With PBE, we obtain for InPtHfLi (space group F-43m, cubic) a volume of 17.3 Å³ per atom. Calculations on vacancy-ordered double perovskite MnRb2Cl6 with PBE yield a volume of 29.0 Å³ per atom. In experiments on it, the volume is 26.45 Å³/atom (diffraction). With r2SCAN+rVV10, we obtain for Cr3TeBr4Cl3 (space group P3m1, trigonal) a largest site-resolved magnetic moment of 2.85 μB, a net magnetization of 0.00 T and an energetic preference for ferromagnetism over the lowest-lying alternative ordering of -1.8 meV per magnetic atom. Calculations on TaCuTe2Se (space group Pnma, orthorhombic) with r2SCAN+D4 yield a density of 7.84 g cm⁻³, an E_compound − E_competing phases of 82 meV atom⁻¹ and a density of states at the Fermi level of 0.10 per eV per atom. With r²SCAN, we obtain for MgTi3N (space group Pm-3m) a bulk modulus of 149 GPa. With rev-vdW-DF2, we obtain for CuBr (space group I4/m, tetragonal) a volume of 27.6 Å³ per atom. Experimentally, CuBr (F-43m) has a volume of 23.03 Å³/atom (diffraction). With r2SCAN+rVV10, we obtain for SnCs4Cl6 (space group P4/mnc, tetragonal) a volume of 36.1 Å³ per atom. With r²SCAN, we obtain for CuCN (space group P63mc) a volume of 12.4 Å³ per atom. Calculations on RhThAs (space group P63mc, hexagonal) with r²SCAN yield a total magnetic moment per atom of 0.00 μ_B/atom. With r²SCAN, we obtain for PbPt2Nd (space group P63/mmc, hexagonal) a volume of 22.1 Å³ per atom. Calculations on NbHfTe (space group P4/nmm, tetragonal) with r2SCAN+rVV10 yield a density of 9.55 g cm⁻³, an atomization energy per atom of 5.87 eV per atom and a density of states at the Fermi level of 0.723 per eV per atom. With r²SCAN, we obtain for Zr4Sb2H (space group I4/mmm, tetragonal) a density of 7.35 g cm⁻³, an E_compound − E_competing phases of 3 meV atom⁻¹, an atomization energy per atom of 5.05 eV per atom and a density of states at the Fermi level of 0.34 per eV per atom. With PBEsol, we obtain for BeF2 (space group I-4, tetragonal) a calculated E_g (direct) of 8.38 eV. With r2SCAN+U fit to orders, Monte Carlo, we obtain for Cr2Co3F15 (space group C2/c, monoclinic) a T_N (fit to magnetic configurations) of 246 K. Calculations on TcReMn2O6 (space group R3, rhombohedral) with r2SCAN+U yield a heat of formation of -1.80 eV per atom. Calculations on SrCaSiO4 (space group Pnma) with r²SCAN yield a heat of formation of -3.31 eV per atom. With HSE06, we obtain for Li3SbSe4 (space group I-42m, tetragonal) a heat of formation of -0.87 eV per atom. With r²SCAN, we obtain for NaSiON (space group Pca21, orthorhombic) a density of 2.92 g cm⁻³, an E_compound − E_competing phases of -34 meV atom⁻¹ and an atomization energy per atom of 5.26 eV per atom. Calculations on SnSi3S8 (space group C2, monoclinic) with r2SCAN+rVV10 yield a heat of formation of -0.67 eV per atom. With DD-r2SCANH with spin-orbit coupling, we obtain for Na2CdO2 (space group C2) a calculated energy band gap of 3.29 eV. With r2SCANh, we obtain for LiBO2 (space group Pc, monoclinic) a calculated energy band gap of 7.14 eV. As measured, LiBO2 (P21/c) has an optical gap of 7.56 eV (vacuum-UV transmission cutoff). With r²SCAN, we obtain for half-Heusler HfCoSb (space group F-43m) a heat of formation of -0.69 eV per atom. With r²SCAN, we obtain for NiCo2 (space group Pnma, orthorhombic) a volume of 10.7 Å³ per atom. Calculations on MgMo2O4 (space group Fd-3m) with r2SCAN+U+rVV10 yield a largest site-resolved magnetic moment of 1.74 μB, a net magnetization of 0.00 T and an energetic preference for ferromagnetism over the lowest-lying alternative ordering of -229 meV per magnetic atom. With HSE06, we obtain for CuZrSiAs (space group P4/nmm, tetragonal) a calculated energy band gap of 0.00 eV. Calculations on Na2CsSb (space group Fm-3m, cubic) with HSE06 yield a calculated energy band gap of 1.27 eV. Calculations on NbZrO3N (space group P21, monoclinic) with r2SCANh yield a total magnetic moment per atom of 0.00 μ_B/atom. Calculations on InCo2Se4 (space group Pmn21, orthorhombic) with r²SCAN yield a density of 5.31 g cm⁻³, an E_compound − E_competing phases of 114 meV atom⁻¹, an atomization energy per atom of 3.48 eV per atom and a density of states at the Fermi level of 0.79 per eV per atom. With G₀W₀@r2SCAN, we obtain for Zn2RbPS (space group I4mm, tetragonal) a calculated direct–fundamental quasiparticle gap difference (G₀W₀, electron–hole interaction neglected) of 0.04 eV. Calculations on H3SBr (space group R3m) with rev-vdW-DF2 yield a volume of 15.2 Å³ per atom. Calculations on Ga2Fe15Ce2 (space group R-3m, rhombohedral) with PBE yield a heat of formation of -0.04 eV per atom. Calculations on Al4Zn2CuCa (space group P4/mmm, tetragonal) with r²SCAN yield a density of 4.01 g cm⁻³, an atomization energy per atom of 3.20 eV per atom and a density of states at the Fermi level of 0.27 per eV per atom.